- tantalum niobium nitride (TaNb3N4) (space group Pmm2): LAK volume 11.1 A^3/atom
- zinc tin oxide (ZnSn3O4) (space group I4mm): r2SCAN+rVV10 volume 16.6 A^3/atom
- tin germanide (Sn3Ge5) (space group P3m1): MS2 volume 27.2 A^3/atom
- intermetallic WMo (space group Imma): PET-OMat-S (machine-learned potential) volume 16.0 A^3/atom
- divanadium pentasulfide (V2S5) (space group I4/mmm): PET-MAD-S 1.6 (machine-learned potential) volume 28.7 A^3/atom
- cadmium germanium nitride (CdGeN2) (space group R3m): PBE+D3(BJ) volume 13.7 A^3/atom
- tin silicide (SnSi2) (space group I-4m2): MACE-MPA-0 (machine-learned potential) volume 25.0 A^3/atom
- rhombohedral BaTiO3 (space group R3m), +2% biaxial strain in the (0001) plane: revPBE volume 14.4 A^3/atom [expt.: unstrained BaTiO3 (R3m): volume = 12.85 Å³/atom (diffraction)]